DFT results

PET-OMAD-S (machine-learned potential) run on Ta3NbRh4In2 (Amm2), -0.8% biaxial strain in the (010) plane finished: ΔE vs. the undeformed cell = 1.669 meV atom⁻¹, mean in-plane stress σ_∥ (positive = tensile) = -2.073 GPa
PET-MAD-S 1.6 (machine-learned potential) run on Au2Cu2TiS4 (I-42m) (remark: without LO-TO splitting) finished: maximum zone-center phonon frequency (no LO-TO splitting) = 413 1/cm
r2SCAN meta-GGA run on orthorhombic Lu2Rh2Sb (Immm) finished: density of states within about 0.2 eV of the Fermi energy = 0.369 states/eV per atom, ħω_p (directional average) = 3.863 eV, (ρλ)_avg over directions = 19.68 10⁻¹⁶ Ω m²
DFT-LDA run on V3Al (P4/mmm) finished: V/N = 13.1 Å3/atom
PET-OMAD-S (machine-learned potential) run on triclinic Tl2In2Br5Cl (P1) finished: K_0 = 17 GPa
EAM (force field) run on Ti2MoAl3 (P2/m) finished: V/N = 17.5 Å3/atom
DFT (PBEsol) run on tetragonal MgZn2Se3 (I-4m2), -1% isotropic strain within the (001) plane finished: lowest q = 0 optical phonon frequency ν_opt (minus sign if imaginary) = 49.35 1/cm, isotropic average of the lattice thermal conductivity tensor at room temperature = 11.74 W m⁻¹ K⁻¹, κ_L (⊥ c, 300 K) = 13.13 W m⁻¹ K⁻¹, orientation-averaged phonon thermal conductivity at room temperature for isotopically pure material = 12.23 W m⁻¹ K⁻¹; vs observed: unstrained MgZn2Se3 (alloy, P63mc): thermal conductivity 2.287 W/(m K) (295 K, photopyroelectric calorimetry)
HSE06 hybrid DFT run on hexagonal close-packed iridium, +1.2% isotropic strain within the (11-20) plane finished: V/N = 14.3 Å3/atom; vs observed: unstrained Ir (Fm-3m): volume 14.15 Å³/atom (diffraction)
HSE06 hybrid DFT run on NbVB2 (Amm2) finished: density of states within about 0.2 eV of the Fermi energy = 0.211 states/eV per atom, mean Fermi velocity ⟨v_F⟩ = 5.099 10⁵ m/s, G_H = 227.1 GPa, Young's modulus (Voigt–Reuss–Hill average) = 540.2 GPa, ν (Hill average) = 0.189, longitudinal sound speed in the polycrystalline material = 9.338 km s⁻¹
HSE06 hybrid DFT run on cubic calcium zirconium oxide finished: V/N = 13.8 Å3/atom; vs observed: volume 12.99 Å³/atom (diffraction)
WC run on orthorhombic NbPd2 (Immm) finished: heat of formation = -0.46 eV/atom
DFT (PBEsol) run on C40 chromium disilicide (P6_222), -2.4% axial strain in the [0001] direction (remark: without LO-TO splitting) finished: maximum zone-center phonon frequency (no LO-TO splitting) = 504 1/cm; vs observed: unstrained CrSi2 (P6422): highest zone-centre phonon 456 cm⁻¹ (single crystal, 295 K, circularly polarised Raman)